First-principles data

We ran DFT-PBEsol on Ti2N in P-3m1 (cell parameters taken from Hf2N) (remark: without LO-TO splitting) and found that its maximum zone-center phonon frequency (no LO-TO splitting) is 480 cm^-1.
When CuTl3Sb2Te2 in P-4m2 is calculated with DFT-r2SCAN (remark: without LO-TO splitting), the maximum zone-center phonon frequency (no LO-TO splitting) is 147 cm^-1.
We ran LAK on MgCd3SeTe3 in Pm and found that its m_e* is 0.14 m_e.
We ran HSE06+D3(BJ) on In2BiSbS2 in Cm (uniaxial [010] strain of -3%) and found that its atomic volume is 27 A^3/atom.
When Ti2IrSi5 in C222 (cell parameters taken from Ti2IrAl5) is calculated with rSCAN, the calculated band gap is 0.0 eV.
When 1T-PdSe2 in P-3m1 (under 5 GPa) is calculated with DFT-HSE06, the density of states within about 0.2 eV of the Fermi energy is 0.306 states/eV per atom.
When Li2MgGeSe4 in I-4 is calculated with DFT-PBEsol, the bulk modulus B is 34 GPa.
When VAlC2 in P3m1 is calculated with DFT-PBEsol, the atomic volume is 11 A^3/atom.
When LaBiO2S in I4mm is calculated with MACE-MPA-0+D3(BJ) (machine-learned potential) (remark: without LO-TO splitting), the maximum zone-center phonon frequency (no LO-TO splitting) is 460 cm^-1.
We ran MS-B86bl on K2MgGeSe3S in Cm and found that its atomic volume is 28 A^3/atom.
When MoNi in Pmma is calculated with DFT-r2SCAN, the density of states within about 0.2 eV of the Fermi energy is 0.843 states/eV per atom.
We ran DFT-HSE06 on Ag2In2Sb in P-3m1 and found that its calculated band gap is 0.0 eV.
We ran DFT-PBEsol on NbZn2Si in P4/mmm and found that its bulk modulus B is 146 GPa.
We ran DFT-PBEsol on BaRh2Cu in R-3m and found that its atomic volume is 22 A^3/atom.
When Cd5SSeTe3 in R3m is calculated with DFT-HSE06, the calculated E_g^dir is 0.985 eV.
We ran MACE-MPA-0 (machine-learned potential) on Pd2Ga3 in P-3m1 (remark: without LO-TO splitting) and found that its maximum zone-center phonon frequency (no LO-TO splitting) is 208 cm^-1.
When PdNi2Al in P4/mmm (at 7.5 GPa) is calculated with WC, the net spin moment is 0.2 Bohr magnetons per atom.
We ran DFT-HSE06 on Cs2InAs in Amm2 and found that its mass density is 4.231 g/cc, its mean NN distance is 3.275 Å, its unit-cell parameter a is 4.347 Å, its b lattice parameter is 5.810 Å, its unit-cell edge length c is 14.16 Å and its average distance from the As site to its 2 nearest neighbors is 2.712 Å.
We ran PBEsol on HSE06 bands + spin-orbit coupling on SrZrN2 in P4/nmm and found that its mean mobility of electrons over crystal directions at 300 K is 72.32 cm²/Vs, its electron mobility in the ab plane at 300 K is 108.4 cm²/Vs and its c-axis electron mobility at 300 K is 0.093 cm²/Vs.
We ran DFT-PBEsol on Ba3La in Pmm2 and found that its mass density is 4.687 g/cc, its mean NN distance is 4.005 Å, its unit-cell parameter a is 4.033 Å, its b lattice parameter is 6.623 Å, its unit-cell edge length c is 7.306 Å and its average distance from the La site to its 12 nearest neighbors is 4.090 Å.
We ran MS-PBEl on Ag3Al5 in P2/m and found that its atomic volume is 17 A^3/atom.
Experimentally, unstrained SiC (4H, P63mc) has a band gap of 3.23 eV (approximate). We ran DFT-HSE06 on 27R-SiC in R3m (uniaxial [0001] strain of -1%) and found that its calculated band gap is 2.9 eV.
We ran DFT-PBEsol on Pd5GaSe in P4/mmm (remark: without LO-TO splitting) and found that its maximum zone-center phonon frequency (no LO-TO splitting) is 225 cm^-1.
We ran rMS-RPBEl on LaLuV2O8 in I-4m2 ((001)-plane biaxial strain: -0.5%) and found that its energy relative to the unstrained structure is 0.642 meV atom⁻¹ and its half-trace of the in-plane stress tensor (compression negative) is -0.993 GPa.
We ran PBEsol+DMFT on Hf3TiCN3 in Pmm2 and found that its maximum long-time d-shell magnetic moment in the paramagnetic phase is 0.109 μB, its maximum equal-time d-shell moment is 1.456 μB and its quasiparticle mass enhancement factor m*/m_b is 1.078.
We ran PET-OMAD-S (machine-learned potential) on hexagonal Li3P (remark: without LO-TO splitting) and found that its maximum zone-center phonon frequency (no LO-TO splitting) is 485 cm^-1.
We ran DFT-r2SCAN on ZrNiSi4 in R-3m and found that its bulk modulus B is 139 GPa.
Experimentally, HgTe (F-43m) has a volume of 33.85 Å³/atom (diffraction). When wurtzite HgTe in P63mc is calculated with SCAN+rVV10, the atomic volume is 34 A^3/atom.
When InGa2N2As in P3m1 ((10-10)-plane biaxial strain: +3.6%) is calculated with DFT-HSE06, the calculated band gap is 0.0 eV.
We ran MN12-SX on ordered PbS0.25Se0.5Te0.25 in Cmmm and found that its calculated E_g^dir is 1.056 eV.
When Sr2Fe2OS2H2 in I4/mmm is calculated with DFT-HSE06 (remark: doubtful), the calculated band gap is 1.6 eV.
When Mo6Mn4CoPd in I4/mmm (cell parameters taken from V6Mn4CoPd) is calculated with DFT-PBEsol (remark: without LO-TO splitting), the maximum zone-center phonon frequency (no LO-TO splitting) is 371 cm^-1.